Computed values

Crystal  Symmetry  Case  Method  Result  experimental value
Na₂TaNbO₆  R3  +2% biaxial strain in the (0001) plane, other dimensions held  HSE06@PBE  theoretical smallest direct gap 4.583 eV  -
ScPb₂TaO₆  Amm2  -2% biaxial strain in the (001) plane  PET-OMat-S (machine-learned potential)  volume 14 Å³ per atom  -
AlN  F-43m  -  PBE+D3(BJ)+SOC  volume 10 Å³ per atom  AlN (P63mc): volume = 10.43 Å³/atom (diffraction)
antiperovskite Co3SnC  Pm-3m  -  r2SCAN  density of states within about 0.2 eV of the Fermi level 0.381 states/eV per atom; spin polarisation near the Fermi level -40.52 %; largest spin moment on one atom 1.023 μB  -